BaLaPd2As2 (P-3m1) | DFT-PBEsol (remark: doubtful) | Drude plasma energy ħω_p along the c axis: 0.647 eV | product of resistivity and electron mean free path along the c direction: 689.6 10⁻¹⁶ Ω m²
RbVBr6 (C2/m), on the lattice of RbVCl6 | DFT-PBEsol | min. optical phonon freq. at Γ (imag. as negative): 33.91 cm^-1
hexagonal YHfPt4Zn2 (P-6m2) | DFT (LDA) | V/N: 17 Å³/atom
CsRbLi4AsP (Pmm2) | DFT (LDA) | V/N: 23 Å³/atom
GeHfO4 (Cmmm) | DFT-r2SCAN | V/N: 11 Å³/atom; vs measured: GeHfO4 (I41/a): volume 10.34 Å³/atom (diffraction)
orthorhombic AlBNP (Pmc2_1), (100) in-plane biaxial strain of +3%, no out-of-plane cell relaxation | PBE0 | calculated bandgap energy: 2.3 eV
monoclinic KC2N2Br (C2/m) | DFT-PBEsol | calculated minimum direct band gap: 5.398 eV
MnCoPtNi (Pmmm) | MVS | calculated bandgap energy: 0.0 eV
trigonal Ga5AlN2Sb4 (P3m1) | rVV10 (remark: doubtful: it includes the strain energy of another functional's geometry) | formation enthalpy: 0.2 eV/atom
hexagonal MoPtSe4 (P-6m2) | r²SCAN+rVV10 | ρ_calc: 7.900 g/cm3 | mean nearest-neighbour (NN) spacing: 2.541 angstrom | a: 3.405 angstrom | c: 12.70 angstrom | mean bond length between the Pt site and its 6 nearest neighbours: 2.530 angstrom
Mg5TiAl2 (C222) | DFT-r2SCAN | formation enthalpy: 0.0 eV/atom
cubic Mg3CuO4 (Pm-3m) | DFT-PBEsol | electronic DOS in a window of about ±0.4 eV centered on the Fermi energy: 0.170 states/eV per atom | frequency of the highest optical mode at Γ in the computed cell: 548.9 cm^-1
orthorhombic Y4AgAu3Te2 (Imm2) | MACE-MPA-0 (machine-learned potential) | Voigt–Reuss–Hill shear modulus: 20.64 GPa | aggregate Young's modulus Y (VRH): 56.13 GPa | frequency of the highest optical mode at Γ in the computed cell: 196.6 cm^-1 | ΔH_mix relative to Y2Ag2Te (P-6m2) and Y2Au2Te (P-6m2): -10.69 meV/atom | polycrystalline Poisson's ratio ν (Hill average): 0.360 | vL (polycrystal): 3.420 km/s
orthorhombic CsRbAu2O4 (Amm2) | DD-r²SCANH | calculated minimum direct band gap: 5.387 eV
orthorhombic In4GaP4As (Imm2), at the lattice parameters of In4GaP4Sb | PET-MAD-S 1.6 (machine-learned potential) (remark: without LO-TO splitting) | highest-frequency Γ mode without LO–TO splitting: 334 cm^-1
cubic Ru3Rh (Pm-3m) | HSEsol | calculated bandgap energy: 0.0 eV
BeCdSi2As4 (I-4), -0.75% uniaxial strain along [001] | TPSSh | calculated bandgap energy: 1.7 eV
monoclinic HfSe3 (P2_1/m) | rVV10 (remark: without LO-TO splitting) | highest-frequency Γ mode without LO–TO splitting: 259 cm^-1; vs measured: highest zone-centre phonon 295 cm⁻¹ (298 K, Ag mode, Raman)
15R-ZnS | AM05+U | V/N: 19 Å³/atom; vs measured: volume 19.85 Å³/atom (15-layer polytype, diffraction)
tetragonal Sc2Te (I4/mmm) | DFT-PBEsol | V/N: 22 Å³/atom
rhombohedral Ba2PtCu (R3m) | DFT-PBEsol | bulk resistivity at room temperature: 42 μΩ·cm
tetragonal Zn2RhCu (P4mm) | TPSS | formation enthalpy: -0.2 eV/atom
monoclinic Cu2SnSTeSe (P2_1) | DFT-PBEsol | min. optical phonon freq. at Γ (imag. as negative): 37.44 cm^-1
tetragonal Al4NP2Sb (P-4m2), under biaxial strain of -1.6% in the (110) plane | DFT-HSE06 | calculated minimum direct band gap: 0.859 eV | ΔE vs. the undeformed cell: 4.961 meV/atom | mean biaxial stress (tension positive): -2.667 GPa
tetragonal InGa2N3 (I-4m2) | DFT-PBEsol | a: 3.282 angstrom | c: 14.08 angstrom | ρ_calc: 6.488 g/cm3 | mean nearest-neighbour (NN) spacing: 1.990 angstrom
tetragonal Al2CS (P-4m2), pressure: 3 GPa | GW (G₀W₀@r²SCAN) | calculated minimum direct band gap: 2.487 eV
Mg6HgO7 (R-3m) | DFT-r2SCAN | ρ_calc: 5.466 g/cm3 | mean nearest-neighbour (NN) spacing: 2.126 angstrom | a: 3.015 angstrom | c: 53.06 angstrom | mean bond length between the Hg site and its 6 nearest neighbours: 2.427 angstrom
tetragonal KRbLi2S2 (P4mm) | DFT-PBEsol (remark: without LO-TO splitting) | highest-frequency Γ mode without LO–TO splitting: 402 cm^-1
K6Cu2IBr3 (C2) | rev-vdW-DF2 (remark: doubtful: it includes the strain energy of another functional's geometry) | formation enthalpy: -1.1 eV/atom
orthorhombic CuSiO3 (Pmma), (001) in-plane biaxial strain of +1%, no out-of-plane cell relaxation | r²SCAN+D3(BJ) (remark: not the ground state) | mean nearest-neighbour (NN) spacing: 1.686 angstrom | shortest O–neighbor distance in the first coordination shell: 1.616 angstrom | largest O–ligand distance in the first coordination shell: 1.666 angstrom
trigonal La2LuO3 (P-3m1) | WC+SOC | electronic DOS in a window of about ±0.2 eV centered on the Fermi energy: 0.475 states/eV per atom
tetragonal VIr2Rh (P4/mmm) | optB88-vdW | C13: 207.5 GPa | C33: 478.1 GPa | C44: 235.9 GPa | polycrystalline Poisson's ratio ν (Hill average): 0.234 | vL (polycrystal): 5.918 km/s | vt (polycrystal): 3.489 km/s